Computed values

We ran vdW-DF-C09 on the Cd_{As} defect in cubic Cu₃AsS₄ in P-43m (1 in every 4 substituted) (remark: doubtful: it includes the strain energy of another functional's geometry) and found that its substitution energy is -0.71 eV.
When monoclinic Ge₂Sb₂SeTe₄ (010) in Cm (11.8 Å thin film) is calculated with HSEsol, the calculated energy gap is 1.10 eV. Measurements on Ge2Sb2SeTe4 (alloy, R-3m) find a band gap of 0.59 eV (film, FTIR reflectance and ellipsometry).
When the (110) surface plane of orthorhombic GaVO₄ (gallium vanadate) in Cmcm (4.6 Å thin film) is calculated with r²SCAN, the IP is 8.69 eV.
We ran rSCAN on monoclinic NaGeF₂Br in P2₁/m and found that its direction-averaged hole mass mh (harmonic mean) is 1.703 mₑ.
When the Ge_{Al} defect in tetragonal Ag₇Al in P4/mmm (1 in every 4 substituted) is calculated with r²SCAN, the unit cell dimension a is 4.112 Å, the c-axis length is 8.071 Å, the mean distance between the dopant and its 12 nearest neighbours is 2.895 Å and the relative change in mean atomic volume is 0.541 %.
We ran LDA on a two-dimensional crystal of monoclinic IrPS₃Se in C2/m (2-layer) and found that its EA is 4.48 eV.
When orthorhombic Ga₄SnSb₂S in Fmm2 is calculated with MACE-MPA-0+D3(BJ) (machine-learned potential), the incompressibility is 50 GPa.
When Fr2ScAgCl6 in I4/mmm is calculated with HSE, the calculated largest spacing between adjacent energy levels near the Fermi level is 4.930 eV and the calculated gap between the highest occupied and lowest unoccupied levels is 4.930 eV.
When Au substituting for Ni in Ru3Ni in P-6m2 (1 in 9) is calculated with BEEF-vdW, the mean density of states in a window of roughly ±0.4 eV centred on EF is 1.037 states/eV per atom.
We ran HSEsol on tetragonal CaScPt₂Al in I-4m2 and found that its calculated energy gap is 0.00 eV.
When Ge8S3Se5 in P1 is calculated with r2SCAN+rVV10, the unit cell dimension a is 4.508 Å, the lattice constant b is 7.462 Å and the c-axis length is 11.43 Å.
When orthorhombic CdZn₄Se₄Te in Imm2 is calculated with r²SCAN, the mean atomic volume is 25.0 A^3/atom.